Simulation summary

When Cu2P (No. 225) is calculated with HISS, the average volume per atom is 13.6 Å3/atom.
When Mg2Zn3S3Te2 (No. 160) is calculated with r²SCAN, the average volume per atom is 24.4 Å3/atom.
When BaPtZn2Si (No. 107) is calculated with PET-OMat-S (machine-learned potential), the average volume per atom is 21.2 Å3/atom.
When TlCdFI2 (No. 11) is calculated with r²SCAN+rVV10 (remark: doubtful: it relaxed to a cell whose proportions differ from the given one's by over 8%), the electron band mass is 0.66 mₑ.
When Hg3STe2 (No. 44) is calculated with Stillinger-Weber (force field), the frequency of the lowest Γ-point optical mode (negative values denote imaginary frequencies) is 46.94 1/cm.
When Fe2CuAl3 (No. 123) (-0.75% [110] uniaxial strain) is calculated with PBEsol, the average DOS within approximately ±0.2 eV of the Fermi level is 0.801 states/eV per atom, the spin polarization near the Fermi level is -24.60 %, the maximum site-projected spin moment is 0.186 Bohr magnetons, the total energy per atom referenced to zero strain is 0.612 meV atom⁻¹ and the σ (uniaxial, tension positive) is -2.063 GPa.
When BaSrZn2SiAl (No. 156) is calculated with PBEsol (remark: doubtful: the average over energy may be far from the value at the Fermi level itself, and can even change the other way), the average DOS within approximately ±0.2 eV of the Fermi level is 0.600 states/eV per atom.
When SrCu2SiS3Se (No. 1) (biaxial ε_∥ = -0.8%, (001) plane) is calculated with r²SCAN, the low-frequency dielectric constant is 10.8.
When YScO4 (Cm) (+1% biaxial strain in the (010) plane) is calculated with r²SCANh, the calculated energy gap is 5.05 eV.
In the lab, Na2UO4 (Pccn) shows a volume of 14.49 Å³/atom (diffraction). We ran PBEsol on Na2UO4 (I4/mmm) and found that its average volume per atom is 15.6 Å3/atom.
We ran HSE12 on YPd2Al (P63/mmc) and found that its average volume per atom is 18.7 Å3/atom.
When ordered Sc0.75Al0.25N (No. 12) (biaxial ε_∥ = +1.5%, (001) plane) is calculated with vdW-DF2, the average volume per atom is 11.5 Å3/atom.
We ran HSE06 on Au3Sn6BiSb2 (No. 12) (+1.5% [001] uniaxial strain) and found that its calculated energy gap is 0.00 eV.
We ran PBEsol on RbLiGeF6 (No. 149) (remark: doubtful) and found that its directionally averaged hole effective mass (harmonic mean) is 8.249 mₑ.
When Ga2Sc2AlN5 (R3m) is calculated with PET-OMat-S (machine-learned potential), the G_H is 126.9 GPa, the E_VRH is 314.7 GPa, the elastic constant C11 is 405.8 GPa, the elastic constant C12 is 119.9 GPa, the elastic constant C13 is 79.21 GPa and the elastic constant C33 is 446.7 GPa.
When Ba2Ac2O4IBr (No. 38) is calculated with MACE-MPA-0 (machine-learned potential), the highest Gamma-point phonon wavenumber of the calculated cell is 506.4 1/cm and the mixing enthalpy with respect to I4mm BaAcO2I and I4mm BaAcO2Br is 8.025 meV atom⁻¹.